Relaxed structures from a DFT study of InSb (F-43m) with Y on 3.12% of the In sites (4.5×10²⁰ cm⁻³); periodic array of neutral dopants, at the undoped r2SCAN+rVV10 lattice

They can include metastable forms, forms that only their symmetry keeps from distorting, and reference structures, such as a clean host or a free molecule. Many lattices were held, and may come from another functional.

A doped cell (31 In, 32 Sb and 1 Y atoms), relaxed in r2SCAN on the undoped crystal's lattice:
64
Lattice="13.0415 0 0 0 13.0415 0 0 0 13.0415" pbc="T T T"
In 6.523 0 0.003
In 3.29 3.292 0.001
In -0.001 6.52 0.001
In 6.527 6.513 0.001
In 9.752 9.751 0.001
Sb 8.156 1.627 1.633
Sb 4.907 4.906 1.637
Sb 11.413 4.889 1.633
Sb 8.136 8.135 1.635
Sb 1.63 8.151 1.629
Sb 4.888 11.411 1.628
Sb 1.705 1.708 1.701
Sb 11.335 11.336 1.7
In 3.287 0.008 3.285
In 0.009 3.288 3.29
In 6.524 3.258 3.259
In 3.259 6.523 3.259
In 9.781 6.517 3.26
In 6.517 9.782 3.257
In 13.033 9.753 3.285
In 9.757 13.033 3.291
Sb 4.906 1.636 4.906
Sb 11.414 1.629 4.889
Sb 1.64 4.903 4.908
Sb 8.149 4.891 4.889
Sb 4.891 8.15 4.888
Sb 11.404 8.135 4.905
Sb 1.627 11.414 4.885
Sb 8.137 11.401 4.906
In 0 0 6.522
In 6.524 -0.001 6.517
In 3.261 3.256 6.528
In 9.781 3.259 6.514
In 6.519 6.52 6.521
In 13.04 6.517 6.517
In 3.258 9.783 6.51
In 9.783 9.78 6.526
Sb 8.134 1.639 8.133
Sb 11.403 4.904 8.133
Sb 1.638 8.133 8.127
Sb 4.909 11.4 8.129
Sb 1.632 1.626 8.156
Sb 4.89 4.89 8.152
Sb 8.152 8.148 8.151
Sb 11.41 11.413 8.153
In 0.005 9.748 9.744
In 9.751 0.01 9.754
In 6.517 3.259 9.783
In 13.035 3.287 9.751
In 3.257 6.518 9.78
In 9.782 6.521 9.783
In 6.526 9.782 9.78
In 3.297 13.031 9.75
Sb 11.343 1.7 11.339
Sb 1.719 11.319 11.326
Sb 4.891 1.628 11.412
Sb 1.627 4.89 11.41
Sb 8.141 4.899 11.406
Sb 4.915 8.127 11.401
Sb 11.413 8.151 11.41
Sb 8.151 11.413 11.41
In 9.759 3.283 13.039
In 3.299 9.74 13.034
Y 0.016 13.027 13.033
